## TlAuS₂ (P42₁2)
r²SCAN results
E_f: -0.25 eV atom⁻¹

## Mg₄CdTe₅ (I4/m)
HSE06+D3 results
E_f: -0.88 eV atom⁻¹

## SrIn₂P₂ (P6₃/mmc)
r²SCAN results
high-frequency dielectric constant: 9.95

## Sr₂Ni (P3̄m1)
r2SCAN+rVV10 results
theoretical density: 3.52 g/cm³
decomposition energy ΔEd (compound minus competing phases): 10 meV atom⁻¹
cohesive energy per atom: 2.94 eV atom⁻¹
total DOS at the Fermi energy: 0.49 per eV per atom

## SnGe2As3 (C2/m)
G0W0 with spin-orbit coupling results
calculated VBM–CBM gap: 0.82 eV

## La5CoS4 (I4/m)
r²SCAN results
maximum local magnetic moment: 1.08 μB
magnetization: 0.00 T
Fermi-level spin polarization magnitude: 0.00 %
E(lowest non-FM order) − E(FM): -101 meV per magnetic atom

## Be₂HfZrTe₂ (001) surface (P2₁/m)
r2SCAN+rVV10 results
WF: 4.11 eV

## Zr₄SiN₂ (Cmcm)
r²SCAN results
bulk modulus: 185 GPa

## SrPdBN (P4/nmm)
r²SCAN results
E_f: -0.99 eV atom⁻¹

## Tl₂ReO₅ (P321)
HSE results
calculated VBM–CBM gap: 3.68 eV

## Fe₆AlGe (112) surface (P4/mmm)
r²SCAN results
WF: 4.69 eV

## BeTe (F-43m)
r²SCAN results
theoretical density: 4.99 g/cm³
decomposition energy ΔEd (compound minus competing phases): -465 meV atom⁻¹
cohesive energy per atom: 3.50 eV atom⁻¹
measured: density 5.09 g/cm³ (zincblende, calculated density), cohesive energy 661 kJ/mol (heats of formation)

## Y₂Zr₃N₆ (C2/m)
HSE results
calculated minimum direct band gap: 1.94 eV
calculated energy gap including spin-orbit interaction: 1.50 eV

## KCoGa₅ (Cmcm)
r2SCAN+rVV10 results
atomic volume: 21.2 Å³/atom

## ScMo₂N₄ (P6₃/mmc)
r²SCAN results
E_f: -0.86 eV atom⁻¹

## Ni₉CdInSnN₃ (011̄1) surface (P3m1)
PET-MAD, on structures that it relaxed and DFT didn't results
remark: on the Ni3CdInSn side of (01−11), with the saddle 0.41 eV below the gas
MLIP activation barrier Ea for H₂ dissociation from the gas phase at MLIP-optimized geometries: 0.00 eV

## AlRhF₆ (100) surface (Fm3̄m)
r²SCAN results
valence band maximum below the vacuum level: 8.24 eV

## Mg₂SiSb₂Te (I4̄m2)
r2SCAN+rVV10 results
bulk modulus: 45 GPa

## GdIn6GaSe20 (P1)
r2SCAN+rVV10 results
bulk modulus: 19 GPa

## Hg5Ta2Te2S2 (P-3m1)
r²SCAN results
theoretical density: 9.53 g/cm³
cohesive energy per atom: 3.02 eV atom⁻¹
total DOS at the Fermi energy: 0.22 per eV per atom

## MgSi₄O₉ (P1̄)
HSE results
calculated minimum direct band gap: 6.97 eV
theoretical density: 2.13 g/cm³
decomposition energy ΔEd (compound minus competing phases): 22 meV atom⁻¹

## LiInO2 (Fd-3m)
r2SCAN+rVV10 results
calculated VBM–CBM gap: 3.10 eV
measured: LiInO2 (I41/amd): optical gap 4.0 eV (from a Tauc plot, at an unstated temperature, by diffuse reflectance, on a powder)

## Ba8Nb7O24 (P3m1)
r²SCAN results
shear modulus of elasticity: 58 GPa

## ilmenite-type ZnGeO3 (R-3)
r²SCAN results
theoretical density: 6.26 g/cm³
decomposition energy ΔEd (compound minus competing phases): 16 meV atom⁻¹
cohesive energy per atom: 4.53 eV atom⁻¹